Simulation summary

## trirutile Ta₂VO₆
PBEsol+U results
remark: not the ground state
maximum site-projected spin moment: 2.544 μ_B

## MnSbTe, freestanding sheet
HSE03 results
maximum site-projected spin moment: 3.660 μ_B

## La2NiRuO6 (P21/c)
r2SCAN+rVV10 results
maximum site-projected spin moment: 1.659 μ_B

## tetragonal spinel GeCu₂O₄
LDA+U results
maximum site-projected spin moment: 0.642 μ_B
experiment: ordered moment = 0.89 μB (for Cu, 2 K, neutron powder diffraction)